compound; symmetry; system; functional; remark; result; lab value
ilmenite-type NaNbO3; R-3; -; r2SCAN+D3(BJ); -; total (electronic + ionic) dielectric constant 13.8; NaNbO3 (Pbcm): static permittivity 600 (single crystal)
TiNbMoCo; F-43m, No. 216; -; RPA@PBEsol; doubtful: it includes the strain energy of another functional's geometry; ΔE_f -0.15 eV atom⁻¹; -
W2CrS4Se2; P3m1, No. 156; -; optB88-vdW; -; m_h* (harmonic average over directions) 1.094 m_0; -
Zr2AgAl2; P4/mbm, No. 127; -; PET-OMat-S (machine-learned potential); -; ΔE_f -0.39 eV atom⁻¹; -
Y2MoO2; I4/mmm, No. 139; -; HSE06; not the ground state; bulk elastic modulus 81 GPa; -
MgSbO2F; P21/m; +1% uniaxial strain along [001]; rVV10; -; lowest Γ-point phonon frequency excluding acoustic modes (imaginary reported as negative) 88.72 cm⁻¹; -
monoclinic HfO2; P21/c; -1% biaxial strain in the (010) plane; HSE06+BSE; -; 589 nm refractive index with excitonic contributions included 2.229; HfO2 (monoclinic, P21/c): refractive index 2.01 (film, at 550 nm, spectroscopic ellipsometry)
GePb2Te3; P-3m1, No. 164; -; optB88-vdW; without LO-TO splitting; top zone-centre optical mode 132 cm⁻¹; -
chalcopyrite zinc tin nitride; I-42d, No. 122; under 7.5 GPa; r2SCAN+D3(BJ)-ATM; -; average volume per atom 12.8 Å³ per atom; -
Ba2AgAuO4; C2/m, No. 12; under +3.38% shear between [100] and [001]; PET-OMAD-S (machine-learned potential); -; lowest Γ-point phonon frequency excluding acoustic modes (imaginary reported as negative) 29.39 cm⁻¹; -
InAl2BSb4; Amm2, No. 38; -; PBEsol; -; bulk elastic modulus 55 GPa; -
C14 Be2Mo; P6_3/mmc, No. 194; -; PBEsol+DMFT; -; "maximum dynamically screened moment of a d shell in the paramagnetic state 0.017 μB; largest equal-time local magnetic moment of any d shell 1.713 μB; quasiparticle mass enhancement factor m*/m_b 1.064"; -
4H-silicon carbide; -; -3.6% biaxial strain parallel to (0001); DD-RSH-CAM; -; calculated direct band gap 4.499 eV; unstrained SiC (3C, F-43m): smallest direct gap 6.0 eV (298 K)
GaAl2P2As; P3m1, No. 156; +0.75% biaxial strain parallel to (0001); GFN1-xTB (tight binding); -; "strain energy 1.009 meV per atom; average of the two in-plane principal stresses (tension taken as positive) 0.974 GPa"; -
MgNi2Ga; P6_3/mmc, No. 194; -; r2SCAN; -; intrinsic resistivity at 300 K 10.9 micro-ohm cm; -
AlN; Fm-3m; -; PBEsol; -; average volume per atom 8.3 Å³ per atom; AlN (P63mc): volume 10.43 Å³/atom (diffraction)
InSb-IV; Cmcm; +1.2% uniaxial strain along [100]; PET-OMat-S (machine-learned potential); -; lowest Γ-point phonon frequency excluding acoustic modes (imaginary reported as negative) 12.48 cm⁻¹; -
Ta2GaC MAX phase; P63/mmc; -; r2SCAN+SOC; -; calculated bandgap 0.00 eV; -
TaVWRu; P4mm, No. 99; -; MS0; -; "N(E) within ~0.2 eV of E_F 0.385 states/eV per atom; ⟨v_F⟩ 3.699 10⁵ m/s"; -
Ca2Mn2Rh2As3P; C2, No. 5; -; optB86b-vdW; -; N(E) within ~0.4 eV of E_F 0.572 states/eV per atom; -
stannite copper zinc germanium sulfide; I-42m, No. 121; +1.6% [001] uniaxial strain; r2SCAN; -; average volume per atom 18.6 Å³ per atom; -
IrGe; P63/mmc; -; HSE06; -; "N(E) within ~0.4 eV of E_F 0.301 states/eV per atom; highest Gamma-point phonon wavenumber of the calculated cell 232.3 cm⁻¹"; -
SrInF5; P-1, No. 2; -; HISS; -; calculated direct band gap 6.858 eV; -
Li2PtGa; F-43m, No. 216; -; r2SCAN; -; "N(E) within ~0.2 eV of E_F 0.322 states/eV per atom; ⟨v_F⟩ 9.124 10⁵ m/s; ħω_p (directional average) 7.550 eV; orientation-averaged ρλ product 8.636 10⁻¹⁶ Ω m²"; -